When BaZnAsF (space group P4/nmm, #129) is calculated with evGW0 from r²SCAN, the minimum vertical QP gap in eigenvalue-only self-consistent GW with fixed W (evGW0) is 1.42 eV.

We ran evGW0 from r²SCAN on FeSi-type RuSi and found that its minimum vertical QP gap in eigenvalue-only self-consistent GW with fixed W (evGW0) is 0.60 eV. As measured, RuSi (P213) has a band gap of 0.26 eV (electrical transport).

We ran evGW0 from r²SCAN on YF3 (space group P-3c1, #165) and found that its minimum vertical QP gap in eigenvalue-only self-consistent GW with fixed W (evGW0) is 12.64 eV.

We ran evGW0 from r²SCAN on BaZr(BO3)2 (space group R-3, #148) and found that its minimum vertical QP gap in eigenvalue-only self-consistent GW with fixed W (evGW0) is 7.53 eV.

When pyrochlore Y2Hf2O7 (space group Fd-3m, #227) is calculated with evGW0 from r²SCAN, the minimum vertical QP gap in eigenvalue-only self-consistent GW with fixed W (evGW0) is 5.63 eV.

We ran evGW0 from r²SCAN on AlTaO4 (space group Pbcn) and found that its minimum vertical QP gap in eigenvalue-only self-consistent GW with fixed W (evGW0) is 5.94 eV.